First-principles data

[PBE0] MgZn2O3 in P3m1, at 15 GPa: theoretical band gap = 3.9 eV; vs observed: MgZn2O3 (alloy, P63mc): band gap 3.99 eV (film, optical transmission)
[PBEsol] Zn2Fe2OTe3 in C222, orthorhombic: theoretical band gap = 0.0 eV